Simulation summary

| formula | space group | system | functional | remark | result | experiment |
|---|---|---|---|---|---|---|
| trigonal Mo3 S3 Se5 V1 | P3m1, No. 156 | - | r²SCAN+D3(BJ) | - | density of electronic states g(E) within roughly 0.4 eV on either side of the Fermi level 0.203 states/eV per atom; DOS spin polarization near E_F -17.14 %; maximum local spin moment 1.021 Bohr magnetons | - |
| Ni9PdSn2 | P4/mmm | - | DFT (PBEsol) | - | mass density 9.955 g cm⁻³; average nearest-neighbor distance ⟨d_NN⟩ 2.559 Å; a 3.661 Å; c 10.86 Å; mean distance between the palladium site and the 12 closest atoms 2.549 Å | - |
| FeIr3 | Pm-3m | +1.5% uniaxial strain along [110] | DFT (PBEsol) | - | density of electronic states g(E) within roughly 0.4 eV on either side of the Fermi level 1.109 states/eV per atom; maximum local spin moment 2.297 Bohr magnetons; total energy per atom referenced to zero strain 4.418 meV per atom; uniaxial stress (tension positive) 6.960 GPa | - |
| orthorhombic ordered Mn₂Ga₀.₅Al₀.₅ | Cmmm, No. 65 | - | SevenNet-l3i5 (machine-learned potential) | doubtful: it relaxed to a cell whose proportions differ from the given one's by over 8%; without LO-TO splitting | highest-frequency Γ mode without LO–TO splitting 315 cm-1 | - |
| Ni3FePt4 | P4/mmm | - | optB88-vdW | - | net spin moment 0.73 Bohr magnetons per atom | - |
| padmaite (PdBiSe) | - | - | MACE-MPA-0 (machine-learned potential) | - | enthalpy of formation -0.39 eV per atom | - |
| orthorhombic Co1 Cu2 I4 | Fmm2, No. 42 | under biaxial strain of +2.25% in the (001) plane | HSE06 hybrid DFT | - | net spin moment 0.00 Bohr magnetons per atom | - |
| La2Rh3Cd | R-3m | - | vdW-DF3-opt1 | - | calculated bandgap 0.00 eV | - |
| monoclinic Hf4 N3 | C2/m, No. 12 | - | PET-MAD-S 1.6 (machine-learned potential) | - | frequency of the lowest Γ-point optical mode (negative values denote imaginary frequencies) 110.9 cm-1 | - |
| orthorhombic Co6 Ni1 Ti5 | Immm, No. 71 | - | DFT (PBEsol) | - | density of electronic states g(E) within roughly 0.4 eV on either side of the Fermi level 0.809 states/eV per atom | - |
| cubic Pt1 Ta1 | Pm3̄m, No. 221 | - | r2SCAN meta-GGA | - | optical reflectivity at a wavelength of 589 nm 82.63 %; refractive index n (λ = 589 nm) 0.653; Im(ñ) at 589 nm 3.508 | - |
| orthorhombic Ca3 O1 Si1 | Imma, No. 74 | (010) biaxial strain, ε_∥ = -4.5%, ε_⊥ = 0 | r2SCAN meta-GGA | - | calculated bandgap 0.00 eV | unstrained Ca3 O1 Si1 (Imma): band gap = 0.87 eV (powder, diffuse reflectance) |